Calculated properties

We ran hybrid DFT (HSE06) on orthorhombic RbAsSe3 (Immm, No. 71) and found that its density is 3.793 g/cm³, its mean distance to the nearest neighbour is 2.580 Å, its lattice constant a is 7.533 Å, its lattice constant b is 9.151 Å, its lattice constant c is 10.09 Å and its mean distance from As to its 4 nearest neighbours is 2.328 Å.
Experiment gives MnFeB2 (alloy, Pnma) a saturation moment per atom of 0.6816 μB (magnetometry). We ran DFT-PBEsol on orthorhombic MnFeB2 (Amm2, No. 38) and found that its net magnetic moment is 0.75 μB/atom.
When orthorhombic MgScPt (Cmcm, No. 63) ((001) plane strained biaxially by -4.5%) is calculated with DFT (r2SCAN), the lowest optical phonon at the zone centre (negative if imaginary) is 54.54 cm⁻¹.
When tetragonal V4MoC4 (I4/m, No. 87) is calculated with PET-OMAD-S (machine-learned potential), the lowest optical phonon at the zone centre (negative if imaginary) is 134.1 cm⁻¹.
When Nb2TiC3 (Immm) is calculated with DFT-PBEsol, the phonon-limited resistivity at 300 K is 16.9 μΩ cm.
We ran DFT-PBEsol on hexagonal ordered Sc2In0.5Al0.5 (P-6m2, No. 187) and found that its volume is 21.5 Å³/atom.
We ran DFT-PBEsol on NiCd3O4 (Pmmm) and found that its net magnetic moment is 0.00 μB/atom.
When tetragonal ordered Si0.1Ge0.9 (I-4m2, No. 119) is calculated with r²SCAN0, the volume is 22.1 Å³/atom.
We ran r²SCAN+D3(BJ) on monoclinic Bi2Te2Se (Cm, No. 8) and found that its volume is 33.2 Å³/atom.
We ran SCAN+rVV10 on tetragonal ordered CdSe0.5Te0.5 (I-42d, No. 122) and found that its volume is 31.3 Å³/atom.
In the lab, Cu2ZnSnS4 (I-4) shows a volume of 20.02 Å³/atom (293 K, diffraction). We ran DFT (r2SCAN) on Cu2ZnSnS4 (I-42m) and found that its volume is 19.8 Å³/atom.
When trigonal CdTiSeO6 (P312, No. 149) is calculated with PET-OMAD-S+D3(BJ) (machine-learned potential), the bulk modulus is 134 GPa.
We ran SOGGA on tetragonal ordered AuCd0.5Zn0.5 (P4/mmm, No. 123) and found that its density of states within about 0.2 eV of the Fermi level is 0.236 states/eV per atom.
When tetragonal ordered Sc0.5Al0.5N (P4/nmm, No. 129) (P = 1.5 GPa) is calculated with M08-HX, the calculated smallest direct gap is 3.967 eV.
When tetragonal AuCuSb2Se4 (I-4, No. 82) is calculated with SCAN+rVV10, the formation energy is 0.05 eV/atom.
We ran hybrid DFT (HSE06) on hexagonal TaNi6Ga (P-6m2, No. 187) and found that its density of states within about 0.2 eV of the Fermi level is 0.302 states/eV per atom.